PBEsol predicts that orthorhombic Ba2 Nb1 O6 Sc1 [Amm2, no. 38] has a volume of 14 Å³ per atom.

LDA gives monoclinic selenium [C2/m, no. 12] a volume of 25 Å³ per atom. In the lab, Se (P21/c) shows a volume of 29.25 Å³/atom (150 K, diffraction).

r2SCAN gives rhombohedral palladium trifluoride [R$\bar{3}$c, no. 167] ((10$\bar{1}$0) plane strained biaxially by +2.4%) a volume of 13 Å³ per atom. Experiment gives unstrained PdF3 (R-3c) a volume of 12.78 Å³/atom (diffraction).

MS-PBEl gives rhombohedral Cd1 Ga1 Sb1 Te1 [R3m, no. 160] a volume of 32 Å³ per atom.